Simulation summary

We ran r²SCAN on Li5ZnGeAs in P-6m2 (no spin) and found that its bulk modulus is 42 GPa.

We ran r²SCAN on 9R Li in R-3m and found that its volume is 21.0 Å³ per atom. Experimentally, Li (R-3m) has a volume of 21.06 Å³/atom (20 K, diffraction).

When orthorhombic MnLi<sub>2</sub>Br<sub>4</sub> in No. 65 is calculated with r²SCAN+rVV10, the density is 3.99 g/cm³, the energy above competing phases is -1 meV/atom and the cohesive energy is 3.32 eV/atom.

We ran r²SCAN with spin-orbit coupling on trigonal PbAlSrH in No. 156 and found that its spin splitting at the valence edge in r2SCAN is 0.000 meV, its Rashba coefficient of the valence edge in r2SCAN is 0.04 eV Å, its spin splitting at the conduction edge in r2SCAN is 10 meV and its valley splitting of the valence edge in r2SCAN is 0.000 meV.

We ran PBE on tetragonal Rh<sub>2</sub>EuB<sub>2</sub> in No. 139 and found that its volume is 15.3 Å³ per atom.

We ran r²SCAN+rVV10 on Te2S7 in C2 and found that its density is 3.22 g/cm³, its energy above competing phases is 59 meV/atom and its cohesive energy is 2.89 eV/atom.

We ran r²SCAN on CsCoS2 in Immm and found that its net moment is 0.00 μB per atom.

We ran r²SCAN on K2Cr5O12 in F-43m and found that its largest atomic moment is 2.21 μB, its magnetisation is 0.00 T and its lead of parallel spins over the best other order is -22.9 meV per magnetic atom.